First-principles data

NaI [Fm-3m], -0.5% biaxial strain in the (111) plane by GGA-PBEsol -> calculated minimum vertical band gap 3.604 eV; vs experiment: unstrained NaI (Fm-3m): band gap 5.9 eV
Al3GaO6 [R3] by mBJ -> calculated minimum vertical band gap 6.836 eV; vs experiment: Al3GaO6 (alloy, R-3c): band gap 7.88 eV (film, XPS energy-loss onset)
BrIPb, sheet by HSEsol -> calculated minimum vertical band gap 3.781 eV
HfO6Pb2Zr [I4mm], (110)-plane biaxial strain: +1% by PW91 -> calculated minimum vertical band gap 2.674 eV
AlTaO4 (aluminum orthotantalate) [C2/m], +1.5% shear, axes [010] and [001] by GGA-PBE -> calculated minimum vertical band gap 4.379 eV
TaNbO5 [Pm], +1% biaxial strain in the (010) plane by HSE06@PBE -> calculated minimum vertical band gap 4.472 eV
HgZn4S3Se2 [Cm], +2% biaxial strain in the (0001) plane by TPSS -> calculated minimum vertical band gap 0.488 eV
α-germanium(II) telluride [R3m], pressure: 3 GPa by PBE0 (remark: doubtful: the step to a band edge, which was taken from another method's bands, may not hold here) -> calculated minimum vertical band gap 1.028 eV